DFT results

Ba2Mg4AgAuSi2 [Amm2]; DFT-LDA; computed Eg 0.00 eV
FePd2Cu [I4/mmm], (100) surface plane, 5.8-Å-thick slab; HISS (remark: doubtful: the cells may be in different spin or electronic states, so their differences needn't come from the stated change); density of electronic states g(E) within roughly 0.2 eV on either side of the Fermi level 0.236 states/eV per atom; spin polarization near the Fermi level -1.35 %; maximum spin magnetic moment on a single atom 3.695 Bohr magnetons
UPb2 [Cmmm], (100) surface plane, 9.0-Å-thick slab; DFT-LDA (remark: doubtful); E_vac − EF 4.11 eV
Cu2InGaSe4 [I-4]; PBEsol+D3(BJ); computed Eg 1.19 eV
TaS2 [R-3m], Nb substituting for Ta, 1 in 8; rVV10; substitution energy -0.04 eV
SrCu, (11-20) film, about 8 Å thick; OFR2; density of electronic states g(E) within roughly 0.2 eV on either side of the Fermi level 0.524 states/eV per atom
Sr2CuP2O8 [C2/m], neutral P vacancy, supercell size: 26 atoms; r2SCAN+D3(BJ) (remark: not the ground state); total spin moment ms of the cell 3 Bohr magnetons; maximum spin magnetic moment on a single atom 0.918 Bohr magnetons
CaPd2GeSi [I4mm], (100) surface plane, 6.3-Å-thick slab; GGA-PBEsol (remark: doubtful); density of electronic states g(E) within roughly 0.2 eV on either side of the Fermi level 0.677 states/eV per atom
Ga2PSb [P3m1], (11-20) surface, 8.1 Å film; DFT-LDA; ionisation energy 5.10 eV
Ba2SrReO6 [I4/m]; MACE-MPA-0 (machine-learned potential); cell volume per atom 16.3 A^3/atom
Ir, film, in (0001) orientation,, thickness ≈ 13 Å, Ru substituted for the outermost Ir; GGA-PBEsol; mean nearest-neighbour distance 2.644 angstrom; vertical distance between the top and bottom atoms 10.86 angstrom; substituent–host nearest-neighbor distance in the film 2.611 angstrom
AgMnTiS4 [Imma], neutral interstitial Mn, supercell size: 28 atoms; GGA-PBEsol; density of electronic states g(E) within roughly 0.4 eV on either side of the Fermi level 0.514 states/eV per atom; spin polarization near the Fermi level -11.32 %; total spin moment ms of the cell 3.752 Bohr magnetons; maximum spin magnetic moment on a single atom 3.603 Bohr magnetons
Mg8In [I4/mmm], neutral O in an interstitial position, supercell size: 27 atoms; HSE06 hybrid DFT; density of electronic states g(E) within roughly 0.4 eV on either side of the Fermi level 0.355 states/eV per atom
B4 MgSe, Mg-site Cr, substituted fraction x = 1/24; HSE06 hybrid DFT; computed width of the largest electronic gap close to EF 2.270 eV; computed energy gap between occupied and unoccupied states 2.270 eV; total spin moment ms of the cell 4 Bohr magnetons; maximum spin magnetic moment on a single atom 3.633 Bohr magnetons [measured: undoped MgSe (zinc blende, F-43m): band gap = 4.05 eV (300 K)]
Pt4Cu [I4/m], (110) surface plane, 4.3-Å-thick slab; r2SCAN meta-GGA; mean nearest-neighbour distance 2.571 angstrom; slab thickness d between the centres of the outermost atoms 2.878 angstrom; separation of the closest pair of atoms 2.546 angstrom
MgCdS2 [Cm]; PET-MAD-S 1.6 (machine-learned potential); E_f -1.25 eV/atom
W2SeTe3 [P21/m], sheet, 1 layer; revTPSS (remark: doubtful); CBM depth below vacuum 3.82 eV
Ti2Mn3Si [P6_3/mmc]; PET-OMat-S (machine-learned potential); cell volume per atom 12.7 A^3/atom
FeWO4Cl [P4/nmm], free-standing 2D crystal, 1-layer slab; vdW-DF-cx (remark: not the ground state); CBM depth below vacuum 6.47 eV
La5CoAu2 [Pbam], (100) surface plane, 4.5-Å-thick slab; GGA-PBEsol; computed Eg 0.00 eV
TiTaAl4 [Cmcm]; TM; density of electronic states g(E) within roughly 0.4 eV on either side of the Fermi level 0.436 states/eV per atom
Ga2SeS [R3m], free-standing 2D crystal, 1-layer slab; DFT-LDA; cleavage energy Ecl 0.14 J/m^2
orthorhombic PtSi [Pnma]; optB88-vdW; density of electronic states g(E) within roughly 0.4 eV on either side of the Fermi level 0.247 states/eV per atom
CsCl-type YAl; r2SCAN meta-GGA; bulk modulus 66 GPa
RbEuAsS3 [P21/c], Na substituting for Rb, 1 in 4; HSE06 hybrid DFT; computed width of the largest electronic gap close to EF 2.328 eV; computed energy gap between occupied and unoccupied states 2.328 eV; total spin moment ms of the cell 28 Bohr magnetons; maximum spin magnetic moment on a single atom 6.944 Bohr magnetons [measured: undoped RbEuAsS3 (P21/c): band gap = 2.0 eV]
WMoCr [P4/nmm], (100) surface plane, 7.6-Å-thick slab; MACE-MPA-0 (machine-learned potential); specific surface energy 3.27 J/m^2
BaPb3 [R-3m], (0001) surface plane, 14.2-Å-thick slab; GGA-PBEsol; density of electronic states g(E) within roughly 0.2 eV on either side of the Fermi level 0.458 states/eV per atom
WMoS3Se [P-6m2], V substituting for W (site 2 of 2), 1 in 6; rVV10 (remark: doubtful); total spin moment ms of the cell 0.200 Bohr magnetons; maximum spin magnetic moment on a single atom 0.105 Bohr magnetons
Hg3STe2 [Imm2], (100) surface plane, 11.2-Å-thick slab; DFT-LDA; CBM depth below vacuum 4.61 eV
zircon-type YVO4, O-site Br, substituted fraction x = 1/24; PBEsol+U; total spin moment ms of the cell 1 Bohr magnetons; maximum spin magnetic moment on a single atom 0.934 Bohr magnetons
Cd3Hg2S3Se2 [C2]; r2SCAN meta-GGA; direction-averaged hole mass mh (harmonic mean) 0.180 m_e
AuZnGe [F-43m], Zn-site Ni, substituted fraction x = 1/8; HSE06 hybrid DFT; substitution energy 0.96 eV